First-principles data

We ran EAM (force field) on Pd3MgCu2 (No. 164) (remark: doubtful: it relaxed to a cell whose proportions differ from the given one's by over 8%) and found that its atomic volume is 14.9 Å3/atom. We ran r²SCAN+SOC on BaYPt2 (No. 123) and found that its atomic volume is 24.4 Å3/atom. When LaRh3Al2 (No. 191) is calculated with DFT-LDA, the atomic volume is 16.7 Å3/atom. We ran DFT (PBEsol) on AgCuCdSiTe4 (No. 82) and found that its atomic volume is 28.8 Å3/atom. When ordered In0.8Ga0.2P0.8As0.2 (No. 119) is calculated with r²SCAN+D3(BJ)-ATM, the atomic volume is 24.8 Å3/atom. When ordered Cd0.75Zn0.25S0.125Se0.875 (No. 156) ((0001)-plane biaxial strain: +4.5%) is calculated with HSE06 hybrid DFT, the atomic volume is 28.5 Å3/atom. We ran DFT-LDA on InAlSe2 (R3m) and found that its atomic volume is 21.8 Å3/atom. Experimentally, unstrained V3Ir (Pm-3n) has a volume of 13.70 Å³/atom (diffraction). When A15 V3Ir (-3% [001] uniaxial strain) is calculated with r²SCAN+SOC, the atomic volume is 13.2 Å3/atom. In experiments on VN (Fm-3m), the volume is 8.79 Å³/atom (diffraction). When vanadium(III) nitride (VN) (No. 109) is calculated with r2SCAN meta-GGA, the atomic volume is 8.5 Å3/atom. We ran r2SCAN meta-GGA on RbSr2TaO5 (No. 71) and found that its atomic volume is 16.2 Å3/atom. We ran r2SCAN meta-GGA on Al7As4Sb3 (No. 160) and found that its atomic volume is 25.6 Å3/atom. When ZnS (P63mc) is measured, the volume is 19.81 Å³/atom (4-layer polytype, diffraction). We ran PET-OMAD-S (machine-learned potential) on 4H-ZnS (P63mc) and found that its atomic volume is 19.2 Å3/atom. We ran PET-OMAD-S+D3(BJ) (machine-learned potential) on HfTeS4 (No. 12) and found that its atomic volume is 21.4 Å3/atom. When MgHf2Ti (P4/mmm) is calculated with r2SCAN meta-GGA, the atomic volume is 21.0 Å3/atom. In experiments on ScVO4 (I41/amd), the volume is 11.79 Å³/atom (296 K, diffraction). We ran PET-OMAD-S+D3(BJ) (machine-learned potential) on scandium orthovanadate (ScVO4) (No. 63) and found that its atomic volume is 12.6 Å3/atom. We ran MACE-MPA-0 (machine-learned potential) on ordered K0.5Na0.5InBr2 (No. 10) and found that its atomic volume is 36.0 Å3/atom. We ran DFT (PBEsol) on ordered Mg0.5Zn0.5O (No. 187) and found that its atomic volume is 11.2 Å3/atom. When SnInSeS (No. 160) is calculated with BEEF-vdW, the atomic volume is 27.2 Å3/atom. When TiSnPtS6 (No. 146) (under 6 GPa pressure) is calculated with rev-vdW-DF2, the atomic volume is 18.5 Å3/atom. When TlO3Cl (No. 160) is calculated with SevenNet-l3i5 (machine-learned potential) (remark: doubtful: it relaxed to a cell whose proportions differ from the given one's by over 8%), the atomic volume is 18.9 Å3/atom. We ran PET-OMat-S (machine-learned potential) on AuAg2Zn (C2/m) and found that its atomic volume is 17.0 Å3/atom. When AlBP2 (P3m1) (-1% uniaxial strain along [11-20]) is calculated with r2SCAN meta-GGA, the atomic volume is 15.8 Å3/atom. When ZrTi2ZnIn2 (I4/mmm) is calculated with PET-OMat-S (machine-learned potential), the atomic volume is 19.1 Å3/atom. We ran PBEsol+D3 on LiNO2 (Amm2) and found that its atomic volume is 11.8 Å3/atom. We ran MS2 on TiAuIn2 (P4/mmm) (-1.2% uniaxial strain along [001]) and found that its atomic volume is 18.6 Å3/atom. When CdAs2PbO6 (No. 146) is calculated with DFT-LDA, the atomic volume is 14.9 Å3/atom. When GaIn2BP4 (Amm2) is calculated with HSE06 hybrid DFT, the atomic volume is 20.4 Å3/atom. Experimentally, TiS (R-3m) has a volume of 14.86 Å³/atom (diffraction). We ran BEEF-vdW on titanium monosulphide (TiS) (No. 63) and found that its atomic volume is 14.9 Å3/atom. When BiMoN3 (Cmcm) is calculated with PET-OMat-S (machine-learned potential), the atomic volume is 14.7 Å3/atom. When ordered Ba0.5Sr0.5O (No. 57) (superlattice with a 2 + 2 repeat) is calculated with rigid-ion Morse (force field), the atomic volume is 19.0 Å3/atom. When Si2SO3 (No. 5) is calculated with GAM, the atomic volume is 16.8 Å3/atom. When HgSiSe (No. 31) is calculated with HSE03 (remark: doubtful: it relaxed to a cell whose proportions differ from the given one's by over 8%), the atomic volume is 26.3 Å3/atom.